Within SevenNet-l3i5 (machine-learned potential), the yttrium scandium tantalum oxide YScTa2O8 in P2 is found to have an E_form of -3.21 eV per atom.

the sodium aluminum oxide Na7Al3O8 in P-1 was studied in DFT-PBEsol, where its E_form equals -2.18 eV per atom.

ordered Zn0.25Cd0.75O in Pm-3m was studied in DFT-PBEsol, where its E_form equals -1.07 eV per atom.

the rubidium calcium hafnium selenide Rb2CaHfSe4 in C2/m was studied in DFT-PBEsol, where its E_form equals -1.49 eV per atom.

α-N4Si3 was studied in DFT-PBE (remark: doubtful: it includes the strain energy of another functional's geometry), where its E_form equals -1.00 eV per atom. In experiments on it, the formation enthalpy is -828.7 kJ/mol, or -1.227 eV/atom (powder, 298.15 K, fluorine combustion calorimetry).

Pd4ZnAl in Pmn21 was studied in PET-MAD-S 1.6 (machine-learned potential), where its E_form equals -0.67 eV per atom.

Within MACE-MPA-0 (machine-learned potential), PtBiTe in P213 is found to have an E_form of -0.37 eV per atom.

Within PW91, As2Ga5N2P in Cm (remark: doubtful: it includes the strain energy of another functional's geometry) is found to have an E_form of -0.21 eV per atom.

A free-standing 2D crystal of Cu2S2Se2W in Cmm2 (1 layer thick) was studied in PET-MAD-S 1.6+D3(BJ) (machine-learned potential), where its E_form equals -0.37 eV per atom.

ordered Hg0.5Zn0.5Se in R3m was studied in DFT-PBE, where its E_form equals -0.45 eV per atom.

Within rev-vdW-DF2, ScAgGe in P-62m (remark: doubtful: it includes the strain energy of another functional's geometry) is found to have an E_form of -0.55 eV per atom.

ordered ZrSn0.5Ge0.5SiN4 in Pm was studied in AM05 (remark: doubtful: it includes the strain energy of another functional's geometry), where its E_form equals -0.70 eV per atom.